Calculated properties

MnGa₄ in Im3̄m, cubic by PBE → largest local spin magnetic moment μ_spin 1.263 μ_B; vs measured: ordered moment 0.8 μB (for Mn, at 1.5 K, by neutron powder diffraction, on a polycrystal)
AgFeVO4 in Imma by r2SCAN → largest local spin magnetic moment μ_spin 3.650 μ_B
KMgNiO₆I in P312, trigonal, (0001)-plane biaxial strain: +3.6%, cell clamped out of plane by PBEsol → largest local spin magnetic moment μ_spin 1.523 μ_B, E_strained − E_unstrained 27.60 meV/atom, average in-plane normal stress (+ tensile, − compressive) 7.893 GPa
Ca7CoPb2O12 in C2 by r2SCAN → largest local spin magnetic moment μ_spin 2.600 μ_B
NaFeF₃ in Cmcm, orthorhombic, ferromagnetically ordered by PBE0 → largest local spin magnetic moment μ_spin 3.505 μ_B; vs measured: NaFeF3 (Pnma): ordered moment 4.242 μB (for Fe, powder neutron diffraction)
Ca₂LaMn₃O₇ in Pmmm, orthorhombic by r2SCAN → largest local spin magnetic moment μ_spin 4.050 μ_B
alpha-NaMnO₂ by PBE+U (remark: not the ground state) → largest local spin magnetic moment μ_spin 3.798 μ_B; vs measured: ordered moment 2.92 μB (for Mn, neutron powder diffraction)
Na₂Li₂CrO₄ in Cmcm, orthorhombic by r2SCAN → largest local spin magnetic moment μ_spin 1.880 μ_B
Ba₂Mn₂CuO₅ in Cmmm, orthorhombic by PBE+U → largest local spin magnetic moment μ_spin 4.220 μ_B
K2FeGaF7 in Imma by r2SCAN → largest local spin magnetic moment μ_spin 3.710 μ_B
Cu₂CrF₅ in C2/c, monoclinic by r2SCAN → largest local spin magnetic moment μ_spin 2.960 μ_B
Mn₂FeB₂O₆ in Pnnm, orthorhombic by PBE+U → largest local spin magnetic moment μ_spin 4.640 μ_B
MnTiCl₆, nanosheet, in-plane εxx = εyy = +1.2% by PBEsol → largest local spin magnetic moment μ_spin 4.201 μ_B, E_strained − E_unstrained 0.145 meV/atom, mean in-plane 2D stress (positive = tensile) 0.332 N/m
CdSn₃Cu₂O₆ in P4mm, tetragonal by PBE+D3 (remark: doubtful) → largest local spin magnetic moment μ_spin 0.248 μ_B
Li8CoO6 in P63cm, +1% uniaxial strain along [0001] by PBE → largest local spin magnetic moment μ_spin 0.705 μ_B
MnTe in I4̄m2, tetragonal, at 1.5 GPa by r2SCAN → largest local spin magnetic moment μ_spin 4.237 μ_B; vs measured: MnTe (NiAs type, P63/mmc) at ambient pressure: ordered moment 5 μB (for Mn)
CoVS₂Br₂, nanosheet, in-plane εxx = εyy = +0.75% by RPBE → largest local spin magnetic moment μ_spin 1.661 μ_B
KCrVO₅ in Pmn2₁, orthorhombic by r2SCAN → largest local spin magnetic moment μ_spin 1.900 μ_B
Co₃SnP₄O₁₆ in Pm, monoclinic by PBE+U → largest local spin magnetic moment μ_spin 3.120 μ_B
KNiP₃O₉ in R3, rhombohedral by r2SCAN → largest local spin magnetic moment μ_spin 1.750 μ_B
CdMn₂ZnTe₄ in R3m, rhombohedral by SCAN → largest local spin magnetic moment μ_spin 4.438 μ_B
MnBiSbTe₄, nanosheet by HSE06 → largest local spin magnetic moment μ_spin 4.453 μ_B
RbNiCrF6 in Imma by r2SCAN → largest local spin magnetic moment μ_spin 2.860 μ_B
KSr₂Ni₈Sn₃ in Pnnm, orthorhombic by PBE → largest local spin magnetic moment μ_spin 0.000 μ_B
VPBr, nanosheet by HSE06 (remark: doubtful: the run may have ended in a false, metastable or unconverged electronic or spin state) → largest local spin magnetic moment μ_spin 0.966 μ_B
Y₃BiMn₄O₁₄ in R3̄m, rhombohedral by PBE+U → largest local spin magnetic moment μ_spin 3.220 μ_B
NaAlV3O8 in Cm by PBE+U → largest local spin magnetic moment μ_spin 1.090 μ_B
MnZnGe in P21/m by PBE → largest local spin magnetic moment μ_spin 2.580 μ_B
LiCa₂V₃O₉ in C2, monoclinic by PBE+U → largest local spin magnetic moment μ_spin 1.000 μ_B
Zr3MnFe8 in R3m by PBE → largest local spin magnetic moment μ_spin 3.430 μ_B
BaFe₂N₂O₈ in P1, triclinic by r2SCAN → largest local spin magnetic moment μ_spin 3.620 μ_B
Cu₂MnHfF₈ in I4̄, tetragonal by PBE+U → largest local spin magnetic moment μ_spin 4.700 μ_B